Compound, Symmetry, System, Theory, Remark, Result, observed
Tl₃VO₄ (thallium vanadium oxide), "Imm2, #44", -, DFT-r2SCAN, -, magnetic moment per atom 0.0 μB per atom, -
NbV₃O₈ (niobium vanadium oxide), "Cm, #8", -, r2SCAN+U, -, crystal density 4.25 g/cm3, -
monoclinic Li2ZrO3, C2/c, -, r2SCAN+D4, -, E_form -3.0 eV atom⁻¹, "formation enthalpy = -1777 kJ/mol (298.15 K, isoperibol solution calorimetry)"
Li2B2O3F2, P21, -, DFT-r2SCAN, -, E_form -2.8 eV atom⁻¹, -
Cs4HfSe4, P-421c, -, DFT-PBE, -, magnetic moment per atom 0.0 μB per atom, -
Sr₂FeO₄ (strontium iron oxide), "I4/mmm, #139", -, r2SCAN+U+rVV10, -, crystal density 5.36 g/cm3; energy above the convex hull of competing phases -20 meV/atom; N(E_F) 0.09 per eV per atom, -
InCr5Te8, C2/m, -, DFT-PBE, -, E_form -0.2 eV atom⁻¹, -
YbVO₄ (ytterbium vanadium oxide), "I4₁/a, #88", -, DFT-r2SCAN, -, cell volume per atom 11 A^3/atom, YbVO4 (I41/amd): volume = 12.87 Å³/atom (diffraction)
NbMoF₈ (niobium molybdenum fluoride), "Cmmm, #65", -, r2SCAN+U, -, magnetic moment per atom 0.0 μB per atom, -
YSeF, "I4/mmm, #139", -, DFT-r2SCAN, -, magnetic moment per atom 0.0 μB per atom, -
Rb2BaMo2O8, R-3m, -, DFT-HSE06, -, calculated minimum direct band gap 6.16 eV, -
BeB₂CN₄, "I4̄, #82", -, DFT-r2SCAN, -, crystal density 3.43 g/cm3; energy above the convex hull of competing phases 140 meV/atom; cohesive energy 6.22 eV atom⁻¹, -
Gd₂Fe₂SiC, "Immm, #71", -, DFT-r2SCAN, -, E_form -0.4 eV atom⁻¹, -
VB₃O₆, "P2₁/m, #11", -, r2SCAN+U, the magnetic order is undecided, maximum magnetic moment on an individual atom 1.59 μB; magnetization 0.20 T; energetic preference for ferromagnetism over the lowest-lying alternative ordering 0.0 meV per magnetic atom, -
ZrH2I2, C2/m, -, optB86b-vdW, -, "calculated monolayer E_g,dir − E_g 0.18 eV; single-layer E_vac − E_VBM (E_vac − E_F for a metal) 6.22 eV; vacuum potential step across an isolated monolayer 0.00 eV; calculated bulk-to-monolayer band-gap widening 0.16 eV; areal magnetization of an isolated monolayer 0 μB per nm²", -
Ca₃IrO₆ (calcium iridium oxide), "P2₁/c, #14", -, DFT-r2SCAN, -, cell volume per atom 13 A^3/atom, -
PbMnF₄ (lead manganese fluoride), "Cmc2₁, #36", -, DFT-PBE, -, cell volume per atom 16 A^3/atom, -
CsSrSbSe₄, "P2₁, #4", -, r2SCAN+rVV10, -, magnetic moment per atom 0.0 μB per atom, -
Li₂MnF₄ (lithium manganese fluoride), "Aea2, #41", -, r2SCAN+U, -, maximum magnetic moment on an individual atom 4.23 μB; magnetization 0.00 T; energetic preference for ferromagnetism over the lowest-lying alternative ordering -14 meV per magnetic atom, -
spinel MnO₂, -, start: HSE06, spin-polarised G0W0 from HSE06, -, HSE06+G0W0 offset of the lowest empty d level above the conduction band minimum 0.00 eV, -
ZrV₂H₅ (zirconium vanadium hydride), "I4₁/amd, #141", -, DFT-r2SCAN, -, E_form -0.3 eV atom⁻¹, -
Sr2Zn2SnN4, R-3m, -, DFT-r2SCAN, -, magnetic moment per atom 0.0 μB per atom, -
LiHgCl3, I-4m2, -, r2SCAN+rVV10, -, E_form -1.3 eV atom⁻¹, -
BiIrSe₂S, "Pnma, #62", -, r2SCAN+rVV10, -, cell volume per atom 22 A^3/atom, -